DFT results

- As3 Bi1 Hf4 Sc4 (#107): HSE06 calculated band gap 0.00 eV
- Sr1 Zn2, (10-11)-oriented film, approx. thickness 14 Å, Ba instead of the outermost Sr: HSE06 calculated band gap 0.00 eV
- Bi1 O2 S4 Sb3 (#8): HSE06 calculated band gap 2.09 eV
- Al1 As1 Zr4(101) surface (#124), 4.2 Å thick: HISS calculated band gap 0.00 eV
- SrZn2In (R3m): r2SCAN+SOC calculated band gap 0.00 eV
- Hf2 Mo1 Pd1(110) surface (#225), 6.9 Å thick: HSE06 calculated band gap 0.00 eV
- YLuCl3F3 (Fmm2): AM05 calculated band gap 4.36 eV
- Cu2 Ga1 La2(100) surface (#71), 8.6 Å thick: HSE06 calculated band gap 0.00 eV
- Ba1 S3 Sn1(010) surface (#62), 3.9 Å thick: HSEsol calculated band gap 3.75 eV
- Al1 Cu1 Te2 (#122): PBE0 calculated band gap 2.83 eV; vs measured: band gap 2.06 eV
- La1 O2 Te1 Y1 (#107): B3PW91 calculated band gap 2.68 eV
- Ag1 Ba1 Se3 Y1(110) surface (#63), 12.1 Å thick: HSE06 calculated band gap 2.41 eV
- Al2 Ge1 Se1(110) surface (#122), 4.1 Å thick: HSE06 calculated band gap 1.96 eV
- As1 Au1 Sn1, (11-20)-oriented film, thickness ≈ 8 Å, indices referred to the ordered cell, Li substituted for the outermost Au: HSE06 calculated band gap 0.00 eV
- Ni1 Rh1 Zn2 (#225): HSE06 calculated band gap 0.00 eV
- Bi2 Mg6 N1 (#225): mTASK calculated band gap 0.00 eV
- Ca3 Pd4 Zr1(110) surface (#123), 7.2 Å thick: PBEsol calculated band gap 0.00 eV
- Au6 Ba1 Ga4 Sr1 (#191): HSE06 calculated band gap 0.00 eV
- Ni2 Si2 Sr1(101) surface (#139), 11.2 Å thick: HSE06 calculated band gap 0.00 eV
- In4 Sb1 Te3(100) surface (#139), 9.2 Å thick: r2SCAN calculated band gap 0.00 eV
- Ca1 Pb4 Se4 Te1 (#87): HSE06 calculated band gap 1.50 eV
- La5 Sn1 Te4 (#87): HSE03 calculated band gap 0.00 eV
- Pb4 Se5 Sn1(100) surface (#12), 12.4 Å thick: HSE12 calculated band gap 1.36 eV
- Ge2 Se1 Te1 Zn2 (#6): r2SCAN calculated band gap 0.00 eV